{"formula": "Ti2Rh", "sg": "I4/mmm", "xc": "r²SCAN", "D(E) averaged from about 0.2 eV below to about 0.2 eV above E_F [states/eV per atom]": 0.423, "Fermi velocity averaged over the Fermi surface [10⁵ m/s]": 4.415, "G_Hill [GPa]": 90.88, "isotropic Young's modulus in the Voigt–Reuss–Hill (VRH) scheme [GPa]": 232.1, "single-crystal elastic constant C11 [GPa]": 309.1, "single-crystal elastic constant C12 [GPa]": 107.7}
{"formula": "hexagonal TiGaAl", "sg": "P-6m2", "xc": "r²SCAN", "D(E) averaged from about 0.2 eV below to about 0.2 eV above E_F [states/eV per atom]": 0.816, "Fermi velocity averaged over the Fermi surface [10⁵ m/s]": 3.001, "ħω_p (directional average) [eV]": 4.112, "intraband plasma frequency ω_p (E ∥ ab) [eV]": 3.514, "c-axis Drude plasma frequency [eV]": 5.103, "(ρλ)_avg over directions [10⁻¹⁶ Ω m²]": 11.76}
{"formula": "cubic Zr6In2N", "sg": "Fm-3m", "xc": "rev-vdW-DF2", "D(E) averaged from about 0.2 eV below to about 0.2 eV above E_F [states/eV per atom]": 1.177}
{"formula": "rhombohedral CoAuAg2", "sg": "R3m", "xc": "HSE", "D(E) averaged from about 0.2 eV below to about 0.2 eV above E_F [states/eV per atom]": 0.280, "spin polarization near E_F [%]": -13.76, "largest local spin magnetic moment μ_spin [μB]": 1.995}
{"formula": "tetragonal Hf2MoCu", "sg": "P4/mmm", "xc": "rev-vdW-DF2", "D(E) averaged from about 0.2 eV below to about 0.2 eV above E_F [states/eV per atom]": 0.868, "Fermi velocity averaged over the Fermi surface [10⁵ m/s]": 3.971}
{"formula": "tetragonal SrMg2Sn2", "sg": "I4/mmm", "xc": "rev-vdW-DF2", "D(E) averaged from about 0.2 eV below to about 0.2 eV above E_F [states/eV per atom]": 0.349}
{"formula": "Ti3Hf", "sg": "Amm2", "xc": "HSE", "D(E) averaged from about 0.2 eV below to about 0.2 eV above E_F [states/eV per atom]": 0.559, "Fermi velocity averaged over the Fermi surface [10⁵ m/s]": 4.344}
{"formula": "Ba3Al2Zn", "sg": "P4/mmm", "xc": "DFT-LDA", "D(E) averaged from about 0.2 eV below to about 0.2 eV above E_F [states/eV per atom]": 0.844}
{"formula": "tetragonal Mo2VRh", "sg": "P4/mmm", "case": "fixed Ta2VRh cell", "xc": "r²SCAN", "D(E) averaged from about 0.2 eV below to about 0.2 eV above E_F [states/eV per atom]": 1.112, "Fermi velocity averaged over the Fermi surface [10⁵ m/s]": 2.918, "ħω_p (directional average) [eV]": 4.832, "intraband plasma frequency ω_p (E ∥ ab) [eV]": 4.919, "c-axis Drude plasma frequency [eV]": 4.653, "(ρλ)_avg over directions [10⁻¹⁶ Ω m²]": 8.379}
{"formula": "orthorhombic TaVMn", "sg": "Imma", "xc": "r²SCAN", "D(E) averaged from about 0.2 eV below to about 0.2 eV above E_F [states/eV per atom]": 0.820}
{"formula": "tetragonal Pt6InGe", "sg": "I-42m", "xc": "vdW-DF3-opt2", "D(E) averaged from about 0.2 eV below to about 0.2 eV above E_F [states/eV per atom]": 0.519}
{"formula": "hexagonal ZrPtAl", "sg": "P63/mmc", "xc": "HSE", "D(E) averaged from about 0.2 eV below to about 0.2 eV above E_F [states/eV per atom]": 0.457}
{"formula": "BaCaLa2Ir", "sg": "P4/mmm", "xc": "r²SCAN", "D(E) averaged from about 0.2 eV below to about 0.2 eV above E_F [states/eV per atom]": 0.751, "ħω_p (directional average) [eV]": 2.616, "intraband plasma frequency ω_p (E ∥ ab) [eV]": 2.572, "c-axis Drude plasma frequency [eV]": 2.701, "(ρλ)_avg over directions [10⁻¹⁶ Ω m²]": 27.32, "resistivity–mean free path product in the basal plane [10⁻¹⁶ Ω m²]": 29.57}
{"formula": "orthorhombic Ta6Cd3Ag", "sg": "Amm2", "xc": "r2SCAN+SOC", "D(E) averaged from about 0.2 eV below to about 0.2 eV above E_F [states/eV per atom]": 0.472}
{"formula": "AlB2-type MgB2", "xc": "GGA-PBEsol", "D(E) averaged from about 0.2 eV below to about 0.2 eV above E_F [states/eV per atom]": 0.232, "Fermi velocity averaged over the Fermi surface [10⁵ m/s]": 8.521, "G_Hill [GPa]": 123.6, "isotropic Young's modulus in the Voigt–Reuss–Hill (VRH) scheme [GPa]": 291.9, "single-crystal elastic constant C11 [GPa]": 431.5, "single-crystal elastic constant C12 [GPa]": 70.08, "measured": "shear modulus = 115.6 GPa (polycrystal, 295 K, resonant ultrasound spectroscopy), Young's modulus = 385 GPa (single crystal, 60 mN load, inclusion grains in sintered sample, nanoindentation)"}
{"formula": "La4PtIn3", "sg": "Pmm2", "xc": "GGA-PBEsol", "D(E) averaged from about 0.2 eV below to about 0.2 eV above E_F [states/eV per atom]": 1.010}
{"formula": "hexagonal YZrB4", "sg": "P6/mmm", "xc": "LAK", "D(E) averaged from about 0.2 eV below to about 0.2 eV above E_F [states/eV per atom]": 0.220}
{"formula": "tetragonal MoCrN", "sg": "P4/nmm", "case": "fixed NbCrN cell", "xc": "HSE12s", "D(E) averaged from about 0.2 eV below to about 0.2 eV above E_F [states/eV per atom]": 0.348}
{"formula": "hexagonal BaSi2", "sg": "P6/mmm", "xc": "HSE", "D(E) averaged from about 0.2 eV below to about 0.2 eV above E_F [states/eV per atom]": 0.493, "Fermi velocity averaged over the Fermi surface [10⁵ m/s]": 6.704}
{"formula": "rhombohedral In4AlAs3Sb2", "sg": "R3m", "case": "biaxial ε_∥ = +1.5%, (0001) plane", "xc": "TM", "D(E) averaged from about 0.2 eV below to about 0.2 eV above E_F [states/eV per atom]": 0.038}
{"formula": "cubic Al3InSe4", "sg": "Pm-3m", "case": "+1.6% uniaxial strain parallel to [110]", "xc": "r²SCAN", "remark": "doubtful", "D(E) averaged from about 0.2 eV below to about 0.2 eV above E_F [states/eV per atom]": 0.462}
{"formula": "tetragonal V2In", "sg": "I4/mmm", "case": "+1.5% uniaxial strain parallel to [001]", "xc": "TM", "D(E) averaged from about 0.2 eV below to about 0.2 eV above E_F [states/eV per atom]": 0.731, "Fermi velocity averaged over the Fermi surface [10⁵ m/s]": 3.384}
{"formula": "Rh2PdGa", "sg": "I4/mmm", "xc": "HSE", "D(E) averaged from about 0.2 eV below to about 0.2 eV above E_F [states/eV per atom]": 0.900, "Fermi velocity averaged over the Fermi surface [10⁵ m/s]": 3.105}
{"formula": "trigonal Al2B", "sg": "P-3m1", "case": "fixed Al2C cell", "xc": "r2SCAN+rVV10", "D(E) averaged from about 0.2 eV below to about 0.2 eV above E_F [states/eV per atom]": 0.330, "Fermi velocity averaged over the Fermi surface [10⁵ m/s]": 9.365}